Computed values

hexagonal NiLi2Si3 [P63/mmc, no. 194] by r²SCAN → V/N 13.2 Å³/atom
triclinic RuRhSr2O8 [P1, no. 1] by r²SCAN → V/N 14.5 Å³/atom
SrRu2GeAs [I4mm] by r²SCAN → V/N 19.2 Å³/atom
YRuGa2 [Pnma] by r²SCAN → V/N 18.5 Å³/atom
hexagonal In3Rh2Zr3 [P-62m, no. 189] by r²SCAN → V/N 20.0 Å³/atom
tetragonal IrCoY2B2N2 [P-4m2, no. 115] by r²SCAN → V/N 12.0 Å³/atom
Rb2Ni2PoO6 [C2/m] by r2SCAN+U → V/N 15.1 Å³/atom
monoclinic Zn3Ni2Y2 [C2/m, no. 12] by r²SCAN → V/N 17.1 Å³/atom
tetragonal Au8Pt4Ca [I4/mmm, no. 139] by r²SCAN → V/N 18.4 Å³/atom
triclinic SrCaCuP2O8 [P-1, no. 2] by r2SCAN+U → V/N 12.5 Å³/atom
rhombohedral V2Sr3S8 [R-3m, no. 166] by r²SCAN → V/N 24.4 Å³/atom
orthorhombic GaIr2MgBa2 [Ibam, no. 72] by r²SCAN → V/N 25.3 Å³/atom
monoclinic Bi2InTi8 [C2/m, no. 12] by r²SCAN → V/N 19.1 Å³/atom
triclinic Sn2CaSrCl8 [P-1, no. 2] by r2SCAN+rVV10 → V/N 29.4 Å³/atom
monoclinic Cu2KIBrCl [P21/m, no. 11] by r2SCAN+rVV10 → V/N 25.7 Å³/atom
Sr3Au9Sn2 [Immm] by r²SCAN → V/N 23.1 Å³/atom
monoclinic CdP2 [P21/c, no. 14] by r²SCAN → V/N 23.5 Å³/atom; vs measured: CdP2 (Pna21): volume 23.07 Å³/atom (diffraction)
triclinic Co3Ca5Si4O16 [P-1, no. 2] by r2SCAN+U → V/N 12.6 Å³/atom
rhombohedral ZrSc2N2 [R-3m, no. 166] by r²SCAN → V/N 14.5 Å³/atom
triclinic C22H30CdCl2N10O6S2 [P-1, no. 2] by r2SCAN+rVV10 → V/N 10.2 Å³/atom
monoclinic Cu3ScGe2 [C2/m, no. 12] by r²SCAN → V/N 14.7 Å³/atom
triclinic C22H24O6S2 [P-1, no. 2] by r2SCAN+rVV10 → V/N 9.0 Å³/atom
tetragonal NbCrGaO6 [P42nm, no. 102] by r2SCAN+U → V/N 10.4 Å³/atom
Ti6Co7Al16 [Fm-3m] by r²SCAN → V/N 13.8 Å³/atom
monoclinic PtGd4Si3 [Pm, no. 6] by r²SCAN → V/N 22.8 Å³/atom
trigonal ThCeN3H [P3m1, no. 156] by r²SCAN → V/N 13.8 Å³/atom
monoclinic UPd2Na2Se4 [C2/m, no. 12] by r²SCAN → V/N 22.6 Å³/atom
monoclinic HoDy2Rb3O6 [C2/m, no. 12] by r²SCAN → V/N 17.0 Å³/atom
triclinic CoCr3P6O24 [P1, no. 1] by r2SCAN+U → V/N 12.3 Å³/atom
CuZnTe2 [I-42d] by r2SCAN+rVV10 → V/N 26.2 Å³/atom
tetragonal InZnNi6 [P4/mmm, no. 123] by r²SCAN → V/N 11.9 Å³/atom
monoclinic PuNa2GeS4 [P2/m, no. 10] by r²SCAN → V/N 22.2 Å³/atom